Within PBE, tetragonal Ta3BC2 in I4/mmm, #139 (at p = 16 GPa) is found to have a D(E) averaged from about 0.2 eV below to about 0.2 eV above E_F of 0.310 states/eV per atom.
V3CrO8 in C2/m (-1.5% biaxial strain in the (100) plane) was studied in PBE, where its volume per atom equals 9.8 Å3/atom.
cubic CdFeCs2C6N6 in Fm-3m, #225 was studied in LDA, where its heat of formation equals -0.17 eV per atom.
gamma-Ge3N4 was studied in PW91, where its relative energy E_rel (reference: P63/m structure) equals 71.51 meV atom⁻¹.
Within PBEsol, rhombohedral Ti6HfC2N5 in R3m, #160 ((0001)-plane biaxial strain: -2.4%) is found to have a volume per atom of 9.5 Å3/atom.
YNbO4 in Cmmm (at 7.5 GPa) was studied in PBE0, where its calculated lowest direct bandgap equals 4.697 eV. As measured, YNbO4 (monoclinic fergusonite, C2/c) at ambient pressure has a band gap of 4.55 eV (powder, UV-vis diffuse reflectance).
Within PBEsol, orthorhombic Ti2N2O in Cmc2_1, #36 ((010)-plane biaxial strain: +1.5%) is found to have an E(ε) − E(0) of 3.448 meV atom⁻¹ and an avg. in-plane stress (+ = tension) of 2.362 GPa.
Within PBEsol, rhombohedral Ni3IrGeSi3 in R3, #146 (at p = 4.5 GPa) is found to have a volume per atom of 11.8 Å3/atom.